First-principles data

At the HSE06 level, As-site Si (site 1 of 2) in tetragonal As2 La1 O8 Sr1 in #82 (1-in-4 replacement) shows a DOS near EF (about ±0.4 eV) of 0.556 states/eV per atom.

At the PBEsol level, orthorhombic Ga1 Ir4 Mn3 in #47 (remark: doubtful) shows a DOS near EF (about ±0.4 eV) of 0.622 states/eV per atom, a spin polarization near EF of 4.64 % and a largest local magnetic moment (spin contribution) of 2.884 μB.

According to vdW-DF3-opt1, hexagonal Ge3 Hf5 in #193 has a DOS near EF (about ±0.4 eV) of 0.514 states/eV per atom.

At the HSE06 level, rhombohedral Ni3 Ti4 in #148 shows a DOS near EF (about ±0.4 eV) of 0.721 states/eV per atom.

According to rev-vdW-DF2, Al substituting for Ge (next to 4 Au and 4 Hf) in HfZrAu2Ge4 in P4mm (1 in 16) has a DOS near EF (about ±0.4 eV) of 0.430 states/eV per atom.

According to PBEsol, Mg-site Fe in tetragonal In1 La2 Mg1 N1 in #123 (1-in-6 replacement) has a DOS near EF (about ±0.4 eV) of 0.553 states/eV per atom, a spin polarization near EF of -8.27 %, a net spin magnetisation per cell of 2.422 μB and a largest local magnetic moment (spin contribution) of 2.232 μB.

According to MS-PBEl, tetragonal ordered Ba0.5Sr0.125Ca0.375 in #123 has a DOS near EF (about ±0.4 eV) of 1.552 states/eV per atom.

At the HSE12s level, tetragonal Co2 Hf1 Si2 in #139 shows a DOS near EF (about ±0.4 eV) of 0.274 states/eV per atom.

At the r2SCAN level, a neutral Zn interstitial in La2Pd5Zn2 in P4/mmm (36-atom cell) shows a DOS near EF (about ±0.4 eV) of 0.396 states/eV per atom.

At the BEEF-vdW level, Al in I4/mmm shows a DOS near EF (about ±0.4 eV) of 0.390 states/eV per atom.

At the LDA level, Y4GaAsS2 in P2/m shows a DOS near EF (about ±0.4 eV) of 0.347 states/eV per atom.

At the HSE06 level, As-site Si in tetragonal As1 Pt5 Y1 in #123 (1-in-4 replacement) shows a DOS near EF (about ±0.4 eV) of 0.151 states/eV per atom.

According to HSE06, Pd-site Cd (9-fold site) in orthorhombic Pd3 Te2 in #63 (8.33% Cd substitution) has a DOS near EF (about ±0.4 eV) of 0.349 states/eV per atom.

At the HSE06 level, A15 Ti3Ir shows a DOS near EF (about ±0.4 eV) of 0.891 states/eV per atom.

At the HSE06 level, monoclinic Co3 Mn1 Ni6 in #11 (remark: doubtful: the run may have ended in a false, metastable or unconverged electronic or spin state) shows a DOS near EF (about ±0.4 eV) of 0.316 states/eV per atom and a spin polarization near EF of -35.85 %.

At the PBEsol level, a neutral N-site vacancy (site 1 of 4) in monoclinic C1 N4 Nb2 Zr3 in #8 (supercell of 30 atoms) shows a DOS near EF (about ±0.4 eV) of 0.356 states/eV per atom.

At the PBEsol level, monoclinic Se5 Y6 Zn1 in #12 shows a DOS near EF (about ±0.4 eV) of 0.400 states/eV per atom.

According to rev-vdW-DF2, Ga-site Al in rhombohedral Ga1 Ru2 Sc4 Sn1 in #166 (1-in-4 replacement) has a DOS near EF (about ±0.4 eV) of 0.521 states/eV per atom.

According to LDA, Si-site Ge in orthorhombic Pt2 Si1 Y1 in #62 (1-in-8 replacement) has a DOS near EF (about ±0.4 eV) of 0.376 states/eV per atom.

According to r2SCAN, Ga-site Sn in tetragonal Ga1 Ge1 Mn1 in #129 (1-in-8 replacement) has a DOS near EF (about ±0.4 eV) of 0.441 states/eV per atom, a spin polarization near EF of -26.73 % and a largest local magnetic moment (spin contribution) of 3.442 μB.

At the LDA level, Ag-site Li in tetragonal Ag2 Nb1 Pd9 in #123 (1-in-4 replacement) shows a DOS near EF (about ±0.4 eV) of 0.847 states/eV per atom.

According to PBEsol, Fe-site Zn (next to 3 Co, 7 Fe and 4 Ga) in rhombohedral Co1 Fe4 Ga2 in #166 (1-in-16 replacement) has a DOS near EF (about ±0.4 eV) of 0.788 states/eV per atom, a spin polarization near EF of -12.19 %, a net spin magnetisation per cell of 32.95 μB and a largest local magnetic moment (spin contribution) of 2.280 μB.

According to SOGGA, monoclinic Ag1 Au2 Cu1 Ni4 Pb8 in #12 has a DOS near EF (about ±0.4 eV) of 0.573 states/eV per atom.

According to HSE06, Nb2WAlC2 in P3m1 has a DOS near EF (about ±0.4 eV) of 0.337 states/eV per atom.

According to v2-sregTM, Co-site Ga in rhombohedral Co2 Cu5 in #166 (25% Ga substitution) has a DOS near EF (about ±0.4 eV) of 0.483 states/eV per atom, a spin polarization near EF of -35.99 %, a net spin magnetisation per cell of 4.851 μB and a largest local magnetic moment (spin contribution) of 1.741 μB.

According to r2SCAN+SOC, Sn-site Bi in rhombohedral Ag1 Sb1 Sn2 in #166 (1-in-14 replacement) has a DOS near EF (about ±0.4 eV) of 0.421 states/eV per atom.

According to SOGGA11, a neutral Co vacancy in La2CoCuC in P4/mmm (30-atom cell) has a DOS near EF (about ±0.4 eV) of 0.704 states/eV per atom.

According to MS-PBEl, W-site Zr (site 2 of 3) in trigonal Cr1 Mo1 N5 W3 in #156 (1-in-12 replacement) has a DOS near EF (about ±0.4 eV) of 0.632 states/eV per atom.

At the r2SCAN+SOC level, Ru-site Ag in rhombohedral Ca1 Ga2 Ru1 in #166 (1-in-8 replacement) shows a DOS near EF (about ±0.4 eV) of 0.425 states/eV per atom.

At the MS0 level, tetragonal Al1 B2 Mn2 in #127 shows a DOS near EF (about ±0.4 eV) of 0.319 states/eV per atom, a spin polarization near EF of 61.81 % and a largest local magnetic moment (spin contribution) of 0.552 μB. Experiment gives Al1 B2 Mn2 (Cmmm) an ordered moment of 0.71 μB (for Mn, 1.6 K, neutron powder diffraction).

At the WC level, orthorhombic Mo5 Ta2 Ti2 in #42 shows a DOS near EF (about ±0.4 eV) of 0.969 states/eV per atom.

At the MS1 level, Al3In5P8 in C2/m shows a DOS near EF (about ±0.4 eV) of 0.223 states/eV per atom.